DFT results

Calculations on RhScBr6 (C2, #5) with r2SCAN+D3(BJ) (remark: doubtful) yield a direction-averaged hole mass mh (harmonic mean) of 2.402 m_0.
Calculations on ordered In1.5Al0.5NP (Cm, #8) with PET-OMAD-S (machine-learned potential) yield a formation energy per atom of -0.2 eV per atom.
Calculations on MgSc2GeO6 (R-3, #148) with G0W0+BSE yield a binding energy of the lowest Q = 0 exciton of 0.781 eV, an EX (lowest bright state) of 7.123 eV and an index of refraction at 589 nm (excitons included) of 1.972.
With DFT (r2SCAN), we obtain for ScCd2 (P6/mmm, #191) a formation energy per atom of -0.3 eV per atom.
Calculations on SrHfSe3 (P-1, #2) with DFT (r2SCAN) yield a volume per atom of 28 Å3/atom.
With hybrid DFT (HSE06), we obtain for NaCl-type InTe (+2.4% (111) biaxial strain) (remark: doubtful: the k-mesh, or the interpolation on it, may be too coarse) a min. optical phonon freq. at Γ (imag. as negative) of 71.09 cm⁻¹.
With AM05, we obtain for Cu2HgSiSeTe3 (Cm, #8) (-2.4% [100] uniaxial strain) a volume per atom of 27 Å3/atom.
Calculations on NaLiZrSe3 (C2/m, #12) (+0.8% (001) biaxial strain) with DFT-PBEsol yield a volume per atom of 22 Å3/atom.
With r2SCAN+D3(BJ), we obtain for BiSbS2Br2 (P-1, #2) an electron effective mass of 0.32 m_0.
With DFT (r2SCAN), we obtain for Na2HgSnSe3S (P1, #1) an isotropic aggregate VP of 2.855 km/s, a speed of sound (shear waves, polycrystal) of 1.262 km/s and an elastic-constant Debye temperature TD of 136.7 K.
Calculations on ZrNi2Si2 (I4/mmm, #139) (-2.25% (110) biaxial strain) with hybrid DFT (HSE06) yield a min. optical phonon freq. at Γ (imag. as negative) of 165.8 cm⁻¹.
With hybrid DFT (HSE06), we obtain for K2Ag2ThS4 (C2/m) (-0.8% uniaxial strain along [100]) (remark: without LO-TO splitting) a maximum zone-center phonon frequency (no LO-TO splitting) of 287 cm⁻¹.
Calculations on Rb2NbSeBrCl4 (I4mm, #107) with DFT-PBEsol yield a mean electronic dielectric constant ε∞ of 3.858 and a directionally averaged long-wavelength refractive index of 1.964.
Calculations on Hg4MgZnSe4Te2 (C222, #21) with GAM yield an elastic-constant Debye temperature TD of 155.4 K.
With DFT (r2SCAN), we obtain for spinel ZnGa2O4 (Fd-3m) (-1.5% uniaxial strain along [111], other dimensions held) an energy difference ΔE with respect to the unstrained lattice of 2.619 meV/atom and a uniaxial normal stress (compression negative) of -5.462 GPa.
With DFT (r2SCAN), we obtain for Ru3Al5 (Cmm2, #35) a volume per atom of 14 Å3/atom.
Calculations on Ti2PtSi2 (P4/mbm, #127) with DFT-PBEsol (remark: doubtful) yield a ρ(300 K) of 98 μΩ cm.
With DFT-PBEsol, we obtain for AgBi3S6 (P-1) (+1.6% uniaxial strain along [010]) an energy difference ΔE with respect to the unstrained lattice of 1.252 meV/atom and a uniaxial normal stress (compression negative) of 1.069 GPa.
In the lab, Mg2Si (Fm-3m) shows a volume of 21.22 Å³/atom (diffraction). Calculations on Mg2Si (P4/nmm, #129) with vdW-DF3-opt2 yield a volume per atom of 20 Å3/atom.
Calculations on hexagonal close-packed V with PBEsol+DMFT yield a maximum long-time d-shell magnetic moment in the paramagnetic phase of 0.349 Bohr magnetons, a maximum short-time (τ = 0) d-shell moment of 1.944 Bohr magnetons and a quasiparticle mass enhancement factor m*/mb of 1.375.
With HISS, we obtain for FrLiZnPo2 (I-4m2, #119) a volume per atom of 34 Å3/atom.
With DFT (r2SCAN), we obtain for VFe4AlSi2 (R-3m) an a-axis length of 3.920 angstrom, a c of 19.24 angstrom, a D_calc of 6.955 g/cm3 and a mean NN distance of 2.386 angstrom.
With PET-OMat-S (machine-learned potential), we obtain for CaCuIn5 (P4/mmm, #123) a K0 of 37 GPa.
With PET-OMAD-S (machine-learned potential), we obtain for Ti2AgZnGa2 (P-6m2) (at 12 GPa) (remark: without LO-TO splitting) a maximum zone-center phonon frequency (no LO-TO splitting) of 289 cm⁻¹.
With DFT-PBEsol, we obtain for SrHfF6 (Fm-3m, #225) (constrained to the CaHfF6 lattice) a min. optical phonon freq. at Γ (imag. as negative) of -102.0 cm⁻¹, a mean electronic dielectric constant ε∞ of 1.951, a directionally averaged long-wavelength refractive index of 1.397 and a ne − no of 0.000.
Calculations on K2MgPbTe4 (I-42m, #121) with hybrid DFT (HSE06) yield a min. optical phonon freq. at Γ (imag. as negative) of 44.70 cm⁻¹.
Calculations on Sr4CdCuP2As2 (Pm, #6) with SCAN yield a DOS near EF (about ±0.2 eV) of 0.380 states/eV per atom.
With r2SCAN+SOC, we obtain for Ca4RuN4 (P-1, #2) (remark: doubtful: it includes the strain energy of another functional's geometry) a formation energy per atom of -0.8 eV per atom.
As measured, In0.5Ga0.5N (alloy, wurtzite, P63mc) has a band gap of 1.75 eV (film, 295 K, optical absorption). With DFT (LDA), we obtain for ordered In0.5Ga0.5N (I-42d, #122) a theoretical smallest valence-to-conduction band gap at the same k-point of 0.554 eV.
Calculations on Ta2Nb7 (C2/m, #12) (+2% (100) biaxial strain) with DFT (r2SCAN) (remark: doubtful) yield an energy difference ΔE with respect to the unstrained lattice of 4.869 meV/atom.
Calculations on Na2SrI4 (C2/m, #12) with DFT (r2SCAN) yield a volume per atom of 41 Å3/atom.
With r2SCAN+D3(BJ), we obtain for SbI3Br2Cl6 (P-1, #2) (under 6 GPa) (remark: without LO-TO splitting) a maximum zone-center phonon frequency (no LO-TO splitting) of 390 cm⁻¹.